In the lab, PtSn (P63/mmc) shows a volume of 19.78 Å³/atom (diffraction). Calculations on cubic PtSn in Pm$\bar{3}$m with AM05 yield a mean atomic volume of 19 Å3/atom.

With HSE06+D3(BJ), we obtain for trigonal TiVS$_4$ in P$\bar{3}$m1 (using the HfVS$_4$ cell parameters) a max. atomic spin moment m$_s$ of 1.108 Bohr magnetons.

Calculations on Pb5GeO8 in P-1 (+2% biaxial strain in the (001) plane) with r2SCAN+rVV10 (remark: doubtful) yield a hole eff. mass (directional harmonic avg.) of 1.896 m_0.

Calculations on rhombohedral BeCd$_3$Te$_3$S in R3m with TASK yield a computed smallest direct gap of 2.258 eV.

With SevenNet-l3i5 (machine-learned potential), we obtain for Co2Pd2Ni3 in R3m a B$_0$ of 195 GPa.

Calculations on Mg3HfSe2Br6 in P21/c with PET-OMat-S (machine-learned potential) yield a mean atomic volume of 30 Å3/atom.

Calculations on orthorhombic MnPb$_4$ in Fmmm with SOGGA (remark: not the ground state) yield a max. atomic spin moment m$_s$ of 3.519 Bohr magnetons.

With GGA-PBEsol, we obtain for NaAgO2 in Pmmm a lowest optical phonon frequency at Γ (imaginary shown as negative) of 67.62 cm^-1.

With mTASK, we obtain for monoclinic MgGaSiN$_3$ in Cc (+2% biaxial strain in (001), no Poisson relaxation) a computed smallest direct gap of 4.949 eV.

Calculations on orthorhombic Rb$_2$CuPo$_2$ in Ibam (+1.5% biaxial strain in (001), no Poisson relaxation) with r2SCAN meta-GGA yield an avg. NN distance r$_{NN}$ of 3.103 Å, a minimum first-shell distance around Po of 2.720 Å and a longest Po–neighbour distance in the first coordination sphere of 2.720 Å.

Calculations on Sr2AgGa in R3m (on the lattice of Sr2CuGa) with GGA-PBEsol yield a density of electronic states g(E) within roughly 0.2 eV on either side of the Fermi level of 0.914 states/eV per atom and an avg. Fermi velocity v$_F$ of 3.090 10⁵ m/s.

Calculations on Pb3Si3N8 in P-6 (+1.6% biaxial strain in the (0001) plane, other dimensions held) with GGA-PBEsol yield a computed energy gap of 0.0 eV.

Calculations on YScO4 in Cm (-0.5% biaxial strain in the (001) plane) with HSE06+BSE yield an E$_B$ of the lowest-lying direct exciton of 1.146 eV, a first bright exciton energy E$_X$ of 4.364 eV and an index of refraction at 589 nm (excitons included) of 2.118.

Calculations on Li3ErBi2 in P-3m1 with GGA-PBEsol yield a computed energy gap of 0.0 eV.

Calculations on tetragonal U$_2$Nb in I4/mmm with GGA-PBEsol (remark: without LO-TO splitting) yield a highest phonon wavenumber at q = 0 (without LO–TO splitting) of 156 cm^-1.

With WC, we obtain for monoclinic Hf$_2$Ta$_3$As$_4$ in Cm a density of electronic states g(E) within roughly 0.2 eV on either side of the Fermi level of 0.476 states/eV per atom.

Calculations on hexagonal ScNbNi$_4$Al$_2$ in P$\bar{6}$m2 with HSE06 hybrid DFT yield a B$_0$ of 154 GPa.

With GGA-PBEsol, we obtain for orthorhombic BiScO$_3$ in Pcca a computed energy gap of 2.3 eV.

With vdW-DF2, we obtain for rhombohedral SrZnO$_2$ in R$\bar{3}$m (remark: without LO-TO splitting) a highest phonon wavenumber at q = 0 (without LO–TO splitting) of 684 cm^-1.

Calculations on cubic Pb$_2$HfSnO$_6$ in Fm$\bar{3}$m with rSCAN yield a m$_e$* of 0.30 m_0.

With M06-SX, we obtain for VPtS3Se in P3m1 (spins alternating (10-10) planes) a max. atomic spin moment m$_s$ of 1.400 Bohr magnetons.

With GGA-PBEsol, we obtain for tetragonal YPdAl$_5$ in P4/mmm a density of electronic states g(E) within roughly 0.2 eV on either side of the Fermi level of 0.312 states/eV per atom, a VRH shear modulus G of 63.90 GPa, a Young's modulus E in the Hill approximation of 156.8 GPa, an elastic modulus C$_{11}$ of 204.3 GPa, an elastic modulus C$_{12}$ of 22.88 GPa and an elastic modulus C$_{13}$ of 53.52 GPa.

Calculations on tetragonal La$_2$Zn$_5$Al$_3$ in P$\bar{4}$m2 (pressure: 1.5 GPa) with r2SCAN meta-GGA yield a cell length a of 4.318 Å, a cell parameter along the c axis of 10.48 Å, a mass density of 5.828 g/cm^3, an avg. NN distance r$_{NN}$ of 2.673 Å, a minimum first-shell distance around La of 3.280 Å and a longest La–neighbour distance in the first coordination sphere of 3.446 Å.

Calculations on monoclinic PdCo$_4$ in C2/m with GGA-PBEsol yield a mean atomic volume of 11 Å3/atom.

With r2SCAN meta-GGA, we obtain for cubic ZnZr in Pm$\bar{3}$m an E$_f$ of -0.3 eV/atom.

Calculations on trigonal CaAl$_2$SnO$_6$ in P$\bar{3}$m1 with MACE-MPA-0+D3(BJ) (machine-learned potential) yield a VRH shear modulus G of 49.72 GPa, a Young's modulus E in the Hill approximation of 135.0 GPa, an elastic modulus C$_{11}$ of 223.1 GPa, an elastic modulus C$_{12}$ of 113.8 GPa, an elastic modulus C$_{13}$ of 147.2 GPa and an elastic modulus C$_{33}$ of 164.4 GPa.

With RS-DDH, we obtain for orthorhombic SiS2 in Ibam (-3% biaxial strain in the (010) plane) a computed smallest direct gap of 5.192 eV.

With DFT-LDA, we obtain for tetragonal Ta$_2$W$_2$Ir in I4/mmm an E$_f$ of -0.2 eV/atom.

Calculations on triclinic Cu$_2$CdGeS$_2$Te$_2$ in P1 with PET-OMat-S (machine-learned potential) yield a S-wave velocity of the polycrystalline material of 1.974 km s⁻¹ and a Debye temperature derived from elastic moduli of 226.2 K.

Calculations on trigonal BaFeSO$_6$ in P312 with rSCAN (remark: doubtful: it includes the strain energy of another functional's geometry) yield an E$_f$ of -1.7 eV/atom.

When SnS2 (P-3m1) is measured, the smallest direct gap is 2.88 eV (optical measurement). Calculations on monoclinic SnS$_2$ in P2$_1$/c with HSE06+D3 yield a computed smallest direct gap of 3.054 eV and a hole eff. mass (directional harmonic avg.) of 0.799 m_0.

With GGA-PBEsol, we obtain for tetragonal Pb$_2$ZrO$_2$Se$_2$ in I4/mmm (uniaxially strained by +2% along [110]) a computed smallest direct gap of 1.571 eV.